Within LC-ωPBE, ZnB12O24H10 (#14) (using the r2SCAN-rVV10 relaxed structure) is found to have a calculated band-gap energy of 13.53 eV.
LiAlSi2O6 (C2/c) was studied in hybrid DFT (HSE06), where its single-crystal elastic constant C33 equals 279 GPa, its single-crystal elastic constant C44 equals 102 GPa and its single-crystal elastic constant C66 equals 78.8 GPa.
Within DFT (r2SCAN), tetragonal CdP2 (remark: of the electrons alone, at long wavelengths) is found to have a refractive index of 2.97 and a linear birefringence of 0.0858. When it is measured, the refractive index is 3.422 (single crystal, at 632.8 nm, in the basal plane, 293 K).
Within BEEF-vdW, rock-salt TiC (Fm-3m) is found to have a single-crystal elastic constant C33 of 517 GPa, a single-crystal elastic constant C44 of 168 GPa and a single-crystal elastic constant C66 of 168 GPa. When it is measured, the C44 is 175 GPa (cubic, single crystal, 298 K).
Ba3P3O10Cl (#29) was studied in BEEF-vdW, where its cell parameter a equals 14.518 Å, its unit-cell edge length b equals 5.692 Å and its unit cell dimension c equals 14.435 Å. Experiment gives it a = 14.277, b = 5.597, c = 14.159 Å (293 K, diffraction, on the paper's own axes).
defect stannite In2HgTe4 was studied in DFT (PBEsol), where its cell parameter a equals 6.194 Å and its unit cell dimension c equals 12.495 Å. Experimentally, In2HgTe4 (I-42m) has a = 6.186, c = 12.37 Å (defect stannite).
chromium carbide (Cr23C6) (#225) was studied in HSEsol, where its cell volume per atom equals 11.5 Å³ per atom. When it is measured, the volume is 10.41 Å³/atom (diffraction).
magnesium chromium oxide (MgCr2O4) (#63) was studied in r²SCAN+D3, where its polycrystalline shear modulus G equals 110 GPa, its effective isotropic Young modulus Y equals 280 GPa, its polycrystalline Poisson's ratio ν equals 0.278, its single-crystal elastic constant C11 equals 402 GPa, its single-crystal elastic constant C12 equals 129 GPa and its single-crystal elastic constant C13 equals 81.1 GPa.
Within LAK, CsCl-type CsBr (Pm-3m) is found to have a longitudinal sound velocity of 2.73 km s⁻¹, a transverse sound velocity of 1.52 km s⁻¹ and a characteristic Debye temperature Θ of 147 K. In experiments on CsBr (Pm-3m), the longitudinal speed of sound is 2.478 km/s (CsCl type, single crystal, 298 K, Hill average of single-crystal constants, ultrasonic pulse), the transverse speed of sound is 1.413 km/s (CsCl type, single crystal, 286 K, Hill average of single-crystal constants, ultrasonic pulse) and the Debye temperature is 151 K (CsCl type, 298 K).
rock-salt LiF was studied in revPBE+D3 (remark: without LO-TO splitting), where its highest phonon wavenumber at q = 0 (without LO–TO splitting) equals 318 cm^-1. In experiments on it, the highest zone-centre phonon is 305.2 cm⁻¹.
Within r²SCAN+D3, γ-Ni31Si12 is found to have a polycrystalline shear modulus G of 79.9 GPa, an effective isotropic Young modulus Y of 215 GPa, a polycrystalline Poisson's ratio ν of 0.346, a single-crystal elastic constant C11 of 356 GPa, a single-crystal elastic constant C12 of 189 GPa and a single-crystal elastic constant C13 of 164 GPa. In experiments on Ni31Si12 (P321), the Young's modulus is 177 GPa (average in polycrystalline thin film).
CrAs (Pnma) was studied in DFT (r2SCAN) (remark: in its own antiferromagnetic order), where its magnetic moment per atom equals 0.00 μ_B/atom. Experiment gives CrAs (zincblende, F-43m) a saturation moment per atom of 1.5 μB (film, 300 K, epitaxial on GaAs(001), field in plane, SQUID magnetometry).